First-principles data

K₃Nb₂AsSe₁₁ (No. 9) was studied in optB86b-vdW, where its a-axis length equals 14.879 Å, its unit-cell edge length b equals 12.878 Å, its length of lattice vector c equals 9.884 Å and its crystallographic angle β equals 100.04 deg.
KAg₂PS₄ (No. 121) was studied in optB88-vdW, where its a-axis length equals 6.676 Å and its length of lattice vector c equals 8.155 Å. When it is measured, a = 6.647, c = 8.169 Å (diffraction).